Calculated properties

NaFe2IO6 (R3)
functional: HSE06
remark: without LO-TO splitting
highest optical phonon frequency at Γ: 725 1/cm

BaKAuF6 (C2, #5), on the lattice of BaAgAuF6
functional: HSE03
remark: doubtful: this method may have relaxed the cell to another structure than the given one; without LO-TO splitting
highest optical phonon frequency at Γ: 645 1/cm

ordered In$_{0.5}$Al$_{0.5}$Cl$_{3}$ (C2, #5), under biaxial strain of +1% in the (001) plane, other dimensions fixed
functional: r2SCAN+D3(BJ)
remark: without LO-TO splitting
highest optical phonon frequency at Γ: 369 1/cm

Ta$_{5}$Pd$_{2}$ (I4/mmm, #139)
functional: MACE-MPA-0 (machine-learned potential)
remark: without LO-TO splitting
highest optical phonon frequency at Γ: 162 1/cm

ordered Mg$_{0.75}$Cd$_{0.25}$ (Fm$\bar{3}$m, #225)
functional: SevenNet-0 (machine-learned potential)
remark: without LO-TO splitting
highest optical phonon frequency at Γ: 195 1/cm

1T-vanadium disulfide
functional: LDA
remark: without LO-TO splitting
highest optical phonon frequency at Γ: 448 1/cm
observed: highest zone-centre phonon = 390 cm⁻¹ (powder, 5 K, far-infrared absorption in a CsI pellet)

Au$_{2}$SnBr$_{6}$ (R$\bar{3}$, #148), external pressure of 4 GPa
functional: HSE06+D3
remark: without LO-TO splitting
highest optical phonon frequency at Γ: 224 1/cm

ZrPt$_{2}$Zn (P4/mmm, #123)
functional: BEEF-vdW
remark: without LO-TO splitting
highest optical phonon frequency at Γ: 203 1/cm

Ga2NP (P3m1)
functional: PET-MAD-S 1.6 (machine-learned potential)
remark: without LO-TO splitting
highest optical phonon frequency at Γ: 652 1/cm

CsRb$_{3}$K$_{2}$As$_{2}$ (P3m1, #156), -2% axial strain in the [0001] direction
functional: SevenNet-0 (machine-learned potential)
remark: without LO-TO splitting
highest optical phonon frequency at Γ: 100 1/cm

SbSe (P$\bar{3}$m1, #164)
functional: rVV10
remark: without LO-TO splitting
highest optical phonon frequency at Γ: 185 1/cm

MgP4O8 (P-1)
functional: PBEsol
remark: without LO-TO splitting
highest optical phonon frequency at Γ: 1063 1/cm